Simulation summary

* monoclinic YPtTiTe5 (C2/m, No. 12): r2SCAN+rVV10 (remark: the magnetic order is undecided) largest local moment 0.93 μ_B, magnetic polarization J 0.05 T, unsigned degree of spin polarisation at EF 17 %, ferromagnetic stabilization energy relative to the lowest competing magnetic order 2 meV per magnetic atom
* rhombohedral MgZrO3 (R-3, No. 148): DFT (r2SCAN) calculated minimum vertical gap between the valence and conduction bands 5.12 eV
* Y2O2(CN2) (Fmmm): hybrid DFT (HSE06) calculated minimum vertical gap between the valence and conduction bands 4.16 eV
* (100)-oriented monoclinic Cs4InSn2Bi surface (C2/c, No. 15): DFT (r2SCAN) surface energy σ 0.20 J/m2
* monoclinic NiIr2O5 (C2/m, No. 12): r2SCAN+U largest local moment 1.66 μ_B, magnetic polarization J 0.00 T, ferromagnetic stabilization energy relative to the lowest competing magnetic order -16 meV per magnetic atom
* tetragonal BeSiN2 (P-4m2, No. 115): DFT (r2SCAN) bulk elastic modulus 247 GPa
* ScPS4 (P21/c): r2SCAN+rVV10 net spin moment 0.00 Bohr magnetons per atom
* Sc2SnO5 (C2/m), no spin: DFT (r2SCAN) ΔEf -3.00 eV per atom
* monoclinic CsHgSI (P21/m, No. 11): r2SCAN+rVV10 V/N 35.7 Å3/atom
* Mg2Sc2Te5 (P-1): r2SCAN+rVV10 ρ_calc 5.04 g cm⁻³, energy above the convex hull of competing phases 30 meV per atom, E_coh per atom 3.96 eV per atom
* monoclinic LiMgSc5V2N8 (P2/m, No. 10): DFT (r2SCAN) calculated bandgap 0.09 eV
* CoSb2Te5 (R-3m): r2SCAN+rVV10 V/N 28.2 Å3/atom
* monoclinic Mo8O21 (C2, No. 5): hybrid DFT (HSE06) V/N 14.9 Å3/atom
* orthorhombic LaVAl2 (Pmma, No. 51): DFT (r2SCAN) ρ_calc 4.54 g cm⁻³, energy above the convex hull of competing phases 69 meV per atom, E_coh per atom 4.32 eV per atom, DOS at EF 0.68 per eV per atom
* Fe3Ge (I4/mmm): r2SCAN+rVV10 V/N 12.0 Å3/atom; vs measured: Fe3Ge (P63/mmc): volume 12.21 Å³/atom (diffraction)
* monoclinic TaPtTe3 (C2/m, No. 12): r2SCAN+rVV10 V/N 26.1 Å3/atom
* hexagonal InSe (P63/m, No. 176): r2SCAN+rVV10 ρ_calc 4.34 g cm⁻³, E_coh per atom 3.27 eV per atom; vs measured: InSe (rhombohedral, R3m): density 5.53 g/cm³
* Sc2Re (Pm): DFT (r2SCAN) (remark: the magnetic order is undecided) largest local moment 0.50 μ_B, magnetic polarization J 0.17 T, unsigned degree of spin polarisation at EF 3 %, ferromagnetic stabilization energy relative to the lowest competing magnetic order 0.0 meV per magnetic atom
* monoclinic Ga2IrO6 (C2, No. 5): DFT (r2SCAN) net spin moment 0.00 Bohr magnetons per atom
* wurtzite HgSe (P63mc, No. 186): r2SCAN+rVV10 net spin moment 0.00 Bohr magnetons per atom
* Heusler Fe2TiGe: DFT (r2SCAN) V/N 11.8 Å3/atom
* monoclinic Al4As2Se3 (Pc, No. 7): r2SCAN+rVV10 ΔEf -0.82 eV per atom
* Ta5MoC4 (P4mm): DFT (r2SCAN) ρ_calc 14.07 g cm⁻³, E_coh per atom 8.19 eV per atom, DOS at EF 0.269 per eV per atom
* NbNiAs2 (Pnma), no spin: r2SCAN+rVV10 ρ_calc 8.18 g cm⁻³, E_coh per atom 5.02 eV per atom, DOS at EF 0.372 per eV per atom
* AlHf2O3 (P-1): DFT (r2SCAN) ΔEf -2.90 eV per atom
* Fe3GaO6 (Pna21): hybrid DFT (HSE06) calculated bandgap 3.23 eV
* orthorhombic RuNb2O7 (C2221, No. 20): r2SCAN+rVV10 ρ_calc 5.79 g cm⁻³, energy above the convex hull of competing phases 53 meV per atom, E_coh per atom 6.39 eV per atom
* Sr2InAlO5 (Ima2): DFT (r2SCAN) net spin moment 0.00 Bohr magnetons per atom
* rhombohedral Zr7B8N3 (R3m, No. 160): DFT (r2SCAN) calculated bandgap 0.00 eV
* CdZnGe2As2P2 (C2), light: sun, lifetime: 1, gap: HSE06, bands: semilocal: a photovoltaic cell's simulation (drift-diffusion, with HSE06's gap and AMSET on r2SCAN's bands) solar-to-electric conversion efficiency 18.3 %, open-circuit voltage under solar illumination 0.70 V, short-circuit photocurrent normalised to incident solar power 337 mA/W, J–V curve fill factor under solar irradiation 77 %
* orthorhombic Pt3S2 (Immm, No. 71): r2SCAN+rVV10 net spin moment 0.00 Bohr magnetons per atom
* tetragonal BaO (P42/mnm, No. 136): DFT (r2SCAN) net spin moment 0.00 Bohr magnetons per atom